Li₂VF₅ (#15) by HSE06 => mean atomic volume 10.6 A^3/atom
AgZnAl (P21/m) by r2SCAN => mean atomic volume 15.7 A^3/atom
K2TeBr4 (I4/mmm) by r2SCAN+rVV10 => mean atomic volume 34.4 A^3/atom
titanium oxysulfate (#62) by r2SCAN => mean atomic volume 13.7 A^3/atom; vs expt.: volume = 12.95 Å³/atom (298 K, diffraction)
Mo15S19 (P63/m) by r2SCAN => mean atomic volume 20.8 A^3/atom; vs expt.: volume = 20.46 Å³/atom (diffraction)
InV3O8 (P1) by r2SCAN+U => mean atomic volume 12.4 A^3/atom
Mn₂RuAl (#216) by r2SCAN => mean atomic volume 13.9 A^3/atom
pentlandite-type Co₉Se₈ by r2SCAN => mean atomic volume 16.6 A^3/atom
ScGeTe₄ (#12) by r2SCAN0 => mean atomic volume 37.7 A^3/atom
Sr4Cr3O9 (C2) by r2SCAN+U => mean atomic volume 13.1 A^3/atom; vs expt.: Sr4Cr3O9 (P3): volume = 13.14 Å³/atom (diffraction)
Ag2HgSiTe4 (I-42m) by r2SCAN => mean atomic volume 31.6 A^3/atom
Al₂V₄O₉ (#165) by HSE06 => mean atomic volume 9.5 A^3/atom
ordered Mg₀.₅Zn₀.₅Te₀.₅Se₀.₅ (#160) by r2SCAN+rVV10 => mean atomic volume 27.3 A^3/atom
BiAl(BO₃)₂ (#5) by r2SCAN => mean atomic volume 13.5 A^3/atom
ordered Mg₀.₅Cd₀.₅Te₀.₇₅Se₀.₂₅ (#35) by r2SCAN+rVV10 => mean atomic volume 32.2 A^3/atom
Hf4C3P (R-3m) by r2SCAN => mean atomic volume 13.8 A^3/atom
perovskite lanthanum vanadite (#62) by r2SCAN+U => mean atomic volume 12.1 A^3/atom; vs expt.: volume = 12.08 Å³/atom (diffraction)
ZnMn₃O₇·3H₂O (#148) by r2SCAN+U+rVV10 => mean atomic volume 8.3 A^3/atom; vs expt.: volume = 8.52 Å³/atom (diffraction)
Mg2Rh (I4/mmm) by optB86b-vdW => mean atomic volume 16.9 A^3/atom
Co3N (P6322) by r2SCAN => mean atomic volume 9.7 A^3/atom
SrBPO5 (P3121) by HSE06 => mean atomic volume 11.7 A^3/atom; vs expt.: volume = 11.54 Å³/atom (diffraction)
ordered Hg₀.₁₂₅Cd₀.₈₇₅Te (#216) by r2SCAN+rVV10 => mean atomic volume 34.6 A^3/atom
CuC₅H₆O₄·H₂O (#14) by r2SCAN+U+rVV10 => mean atomic volume 8.6 A^3/atom; vs expt.: volume = 8.87 Å³/atom (294 K, diffraction)
Co₃Al₂Sn₂ (#71) by r2SCAN => mean atomic volume 14.8 A^3/atom
ErMn₂Ge₂ (#139) by r2SCAN => mean atomic volume 17.7 A^3/atom
AgAuO₂ (#14) by r2SCAN => mean atomic volume 14.5 A^3/atom
Bi₂TeS₂ (#160) by r2SCAN+rVV10 => mean atomic volume 28.8 A^3/atom
Hf₂Zr₃In₃ (#193) by r2SCAN => mean atomic volume 22.7 A^3/atom
ordered AgGaTe₁.₅S₀.₅ (#5) by HSE06+D3 => mean atomic volume 26.9 A^3/atom
CrB-type HfNi, nonmagnetic calculation by r2SCAN => mean atomic volume 16.0 A^3/atom
Cu₂BeGeSe₄ (#82) by r2SCAN => mean atomic volume 20.2 A^3/atom
Bi₄SiTe₇ (#164) by rev-vdW-DF2 => mean atomic volume 33.0 A^3/atom